Simulation summary

- D022 VAl$_3$, [100]–[001] shear strain: +2.25%: DFT-HSE06 computed VBM–CBM gap 0.00 eV
- NiAuBi$_3$ (space group P2$_1$/m): GAM volume per atom 27.9 Å³/atom
- LiInTe$_2$ (space group P-3m1), -0.75% axial strain in the [11-20] direction: DFT (LDA) volume per atom 25.1 Å³/atom
- PtAgCu$_2$ (space group P4mm): DFT-r2SCAN ρλ perpendicular to the c-axis 8.567 10⁻¹⁶ Ω m², ρ$_0$ × λ (∥ c) 11.38 10⁻¹⁶ Ω m²
- scheelite ScVO$_4$: r2SCAN+D3(BJ)-ATM volume per atom 10.3 Å³/atom [observed: ScVO4 (I41/amd): volume 11.79 Å³/atom (296 K, diffraction)]
- AgSe (space group C2/m): HISS (remark: doubtful: it relaxed to a cell whose proportions differ from the given one's by over 8%) density of electronic states g(E) within roughly 0.4 eV on either side of the Fermi level 0.167 states/eV per atom
- eta-AuSn$_4$ (space group Ccce): DFT-r2SCAN a-axis lattice constant 6.490 Å, lattice parameter b 12.03 Å, c-axis lattice parameter 6.534 Å, crystal density 8.748 g cm⁻³, mean nearest-neighbour distance 2.891 Å, smallest first-neighbour distance of tin 2.891 Å [observed: a = 6.547, b = 11.757, c = 6.496 Å (X-ray diffraction, on the paper's own axes); AuSn4 (Aea2): density 8.931 g/cm³ (297.8 K, specific gravity of alloy at this composition)]
- In$_6$SbAs$_5$ (space group Cm): r2SCAN+rVV10 (remark: doubtful: it includes the strain energy of another functional's geometry) formation enthalpy -0.18 eV per atom
- B2 MnPd (space group Pm-3m), biaxially strained by -1% in the (110) plane: PET-OMat-S (machine-learned potential) (remark: not the ground state) E$_{strained}$ − E$_{unstrained}$ 2.070 meV atom⁻¹, avg. in-plane stress (+ = tension) -2.223 GPa
- BaSr3O8 (space group Imm2): DFT-PBEsol static relative permittivity 7.4
- TcPd$_2$PtO$_6$ (space group Cmmm): DFT-PBEsol density of electronic states g(E) within roughly 0.2 eV on either side of the Fermi level 0.590 states/eV per atom, G$_{VRH}$ 35.42 GPa, Young's modulus (Voigt–Reuss–Hill average) 100.6 GPa, Poisson's ratio (Voigt–Reuss–Hill average) 0.420, longitudinal wave velocity of the polycrystalline aggregate 5.348 km s⁻¹, speed of sound (shear waves, polycrystal) 1.981 km s⁻¹
- LiYPdSi (space group F-43m): DFT-PBEsol elastic tensor component C$_{44}$ 52.61 GPa, Poisson's ratio (Voigt–Reuss–Hill average) 0.314, longitudinal wave velocity of the polycrystalline aggregate 5.258 km s⁻¹, speed of sound (shear waves, polycrystal) 2.739 km s⁻¹, Debye temperature derived from elastic moduli 360.4 K
- Si$_5$CGe$_4$ (space group R3m): DFT-r2SCAN volume per atom 19.1 Å³/atom
- Cs2SiS3 (space group C2/m): SCAN+rVV10 volume per atom 32.5 Å³/atom
- CaSnSe$_2$ (space group R-3m): DFT-PBEsol volume per atom 26.3 Å³/atom
- NaScPoTe (space group R-3m): DFT-PBEsol harmonic mean of the directional hole effective masses 0.213 m0
- Co$_2$C (space group Pnnm), +1.2% axial strain in the [100] direction: DFT-PBEsol (remark: without LO-TO splitting) ω$_{max}$(Γ) 711 1/cm
- Pt$_6$AuBi (space group Fm-3m): SCAN+rVV10 formation enthalpy 0.08 eV per atom
- Hg2STe (space group P3m1): DFT-r2SCAN volume per atom 30.7 Å³/atom
- ordered Sc$_{0.25}$In$_{0.25}$Al$_{0.5}$N (space group P2/m): SCAN computed VBM–CBM gap 2.26 eV
- YSc5AlN7 (space group R3m): DFT-r2SCAN (remark: without LO-TO splitting) ω$_{max}$(Γ) 690 1/cm
- Zr2PtS4Se2 (space group C2/m): rVV10 (remark: doubtful) average electron effective mass 0.32 m0
- CuZrGe (space group I4/mmm): DFT-r2SCAN bulk resistivity at room temperature 13.4 uOhm cm
- Ga2InNSbAs (space group Cm): DFT-r2SCAN mean nearest-neighbour (NN) distance of arsenic for a coordination number of 4 2.521 Å
- BeZn2Te3 (space group P3m1), at 1 GPa: PBEsol+U+D3(BJ)-ATM (remark: without LO-TO splitting) ω$_{max}$(Γ) 491 1/cm
- PdS (space group P4$_2$/mmc): DFT-PBEsol volume per atom 18.4 Å³/atom [observed: PdS (P42/m): volume 17.07 Å³/atom (diffraction)]
- Hf$_4$NiGe (space group I422): DFT-r2SCAN (remark: doubtful: the average over energy may be far from the value at the Fermi level itself, and can even change the other way) density of electronic states g(E) within roughly 0.2 eV on either side of the Fermi level 1.090 states/eV per atom
- Nb$_2$Ta$_4$Mo$_3$ (space group P-3m1): PET-OMAD-S (machine-learned potential) formation enthalpy -0.09 eV per atom
- LiO$_8$ (space group F222): rVV10 density of electronic states g(E) within roughly 0.2 eV on either side of the Fermi level 0.296 states/eV per atom
- CaAu$_4$Sb$_2$ (space group R-3m): rSCAN (remark: doubtful: it includes the strain energy of another functional's geometry) formation enthalpy -0.31 eV per atom
- Ca3AlGa2Si2TaO14 (space group C2): BEEF-vdW (remark: doubtful) harmonic mean of the directional hole effective masses 3.756 m0
- GeSc2SeTe3 (space group R3m): r2SCAN+rVV10 volume per atom 28.6 Å³/atom